Calculated properties

| crystal | space group | system | method | remark | result | measured |
|---|---|---|---|---|---|---|
| CaIn2Sn | P4/mmm | - | r2SCAN meta-GGA | - | formation energy per atom -0.40 eV atom⁻¹ | - |
| ordered Sn0.25Si0.75C | P3m1 | under biaxial strain of +3% in the (0001) plane | DFT (PBEsol) | - | lattice strain perpendicular to the (0001) planes -0.750 % | - |
| La2ZrN2S2 | P-6m2 | - | DFT (PBE) | - | formation energy per atom -1.40 eV atom⁻¹ | - |
| ferroelectric LiNbO3 | - | +3% equibiaxial strain in (0001), other strain components zero | DFT (PBEsol) | - | computed minimum direct band gap 3.171 eV | unstrained LiNbO3 (R3c): smallest direct gap 3.9 eV (single crystal, 298 K, direct transition) |
| NbMoS2Se2 | P-6m2 | under biaxial strain of +1.5% in the (0001) plane | DFT-LDA | - | N(E) within ~0.2 eV of EF 0.513 states/eV per atom | - |
| PdNi3 | C2/m | +2.4% uniaxial strain parallel to [001] | MEAM (force field) | - | E(ε) − E(0) 2.665 meV atom⁻¹; uniaxial stress (tension positive) 3.026 GPa | - |
| Ba2TiVS6 | P-3m1 | under biaxial strain of -2% in the (0001) plane | DFT (PBE) | doubtful | N(E) within ~0.2 eV of EF 0.346 states/eV per atom; spin polarization around the Fermi energy 51.13 % | - |
| MgMn5S3Se3 | P3m1 | - | SevenNet-0 (machine-learned potential) | - | formation energy per atom -0.59 eV atom⁻¹ | - |
| tetragonal HfO2 | - | - | revPBE | - | computed minimum direct band gap 4.683 eV | HfO2 (monoclinic, P21/c): smallest direct gap 5.61 eV (powder, 300 K, diffuse reflectance) |
| Pb3Ge7 | R3m | - | PET-OMAD-S (machine-learned potential) | - | C44 17.64 GPa; Poisson's ratio (Voigt–Reuss–Hill average) 0.315; vL (polycrystal) 3.321 km/s; vt (polycrystal) 1.727 km/s; θD from elastic constants 189.3 K | - |
| In3Ga2AlN6 | P3m1 | - | HSE06@PBE | - | computed E_gap 1.25 eV | - |
| cubic BaPbO3 | Pm-3m | - | HSEsol | - | computed E_gap 0.00 eV | - |